At the BLYP level, spinel Mg2GeO4 (uniaxial strain ∥ [001]: +3%) shows a volume of 10.7 Å3/atom. Experimentally, unstrained Mg2GeO4 (Fd-3m) has a volume of 10.01 Å³/atom (diffraction).
At the QSGW level, trigonal ordered In0.5Al0.5P (P3m1, No. 156) (uniaxial strain ∥ [0001]: -0.75%) shows a calculated band gap Eg of 2.48 eV. Experimentally, In0.5Al0.5P (zincblende random alloy, F-43m) has a smallest direct gap of 2.6 eV (film, low-temperature optical absorption).
According to GGA-PBEsol, tetragonal IrZr2 (I4/mcm, No. 140) (under +1.5% shear between [100] and [001]) has a minimum optical phonon frequency ω_min at the Γ point (imaginary modes negative) of 73.40 cm⁻¹.
At the PET-OMAD-S+D3(BJ) (machine-learned potential) level, tetragonal ordered CdS0.6Te0.4 (I-4m2, No. 119) shows a shear modulus (VRH average) of 14.28 GPa, an isotropic Young's modulus in the Voigt–Reuss–Hill (VRH) scheme of 39.48 GPa, a stiffness matrix element C11 of 82.61 GPa, a stiffness matrix element C12 of 37.10 GPa, a stiffness matrix element C13 of 50.23 GPa and a stiffness matrix element C33 of 62.06 GPa.
According to v2-sregTM, orthorhombic MgCa2Se3 (Immm, No. 71) has a harmonic average of the effective mass of holes over crystal directions of 0.428 m₀.
According to HSE06 hybrid DFT, cubic RuMn4Ta (F-43m, No. 216) has a B0 of 286 GPa.
At the DFT-LDA level, rhombohedral GeBi2S4 (R-3m, No. 166) shows a formation energy from the elements of -0.37 eV per atom.
According to HSE06+D3, rhombohedral Cu2TeBr6 (R-3, No. 148) (uniaxial strain ∥ [1-100]: -2.4%) (remark: without LO-TO splitting) has a highest optical phonon frequency at Γ of 198 cm⁻¹.
At the GGA-PBEsol level, LuPd2Sn (Fm-3m) (+0.75% shear strain between [001] and [110]) (remark: without LO-TO splitting) shows a highest optical phonon frequency at Γ of 140 cm⁻¹.
At the GGA-PBEsol level, rhombohedral AuNi4 (R-3m, No. 166) (at 2 GPa) shows a minimum optical phonon frequency ω_min at the Γ point (imaginary modes negative) of 59.51 cm⁻¹.
At the rVV10 level, cubic CH4 (I-43m, No. 217) (at 2 GPa) (remark: doubtful: the pseudopotential, basis or grid may have caused an error) shows a minimum optical phonon frequency ω_min at the Γ point (imaginary modes negative) of 242.2 cm⁻¹.
At the r2SCAN meta-GGA level, Ti2PdSi2 (Immm) shows a minimum optical phonon frequency ω_min at the Γ point (imaginary modes negative) of 147.3 cm⁻¹.
At the r2SCAN meta-GGA level, CrRh4 (I4/m) (+1% uniaxial strain along [100], other dimensions held) shows a mean NN distance of 2.675 Å, a minimum distance from Cr to its nearest neighbors of 2.673 Å and a longest Cr–neighbour distance in the first coordination sphere of 2.698 Å.
At the GGA-PBEsol level, zinc-blende AlSb (-3.6% biaxial strain parallel to (001)) shows a volume of 28.2 Å3/atom. In experiments on unstrained AlSb (F-43m), the volume is 28.86 Å³/atom (diffraction).
According to PET-OMAD-S (machine-learned potential), TaSi5Mo2Ru4 (I4/mmm) has a shear modulus (VRH average) of 97.34 GPa, an isotropic Young's modulus in the Voigt–Reuss–Hill (VRH) scheme of 258.2 GPa, a stiffness matrix element C11 of 369.8 GPa, a stiffness matrix element C12 of 179.7 GPa, a stiffness matrix element C13 of 187.2 GPa and a stiffness matrix element C33 of 381.9 GPa.
At the r2SCAN meta-GGA level, rhombohedral ZnPt3Y2 (R-3m, No. 166) shows a density of states within about 0.2 eV of the Fermi energy of 0.456 states/eV per atom, a Drude ħω_p (rms average over x, y and z) of 4.197 eV, an ab-plane unscreened plasma frequency of 3.478 eV, a bare c-axis plasma frequency ωp,c of 5.353 eV, a (ρλ)_avg over directions of 15.40 10⁻¹⁶ Ω m² and a (ρλ)_ab of 21.24 10⁻¹⁶ Ω m².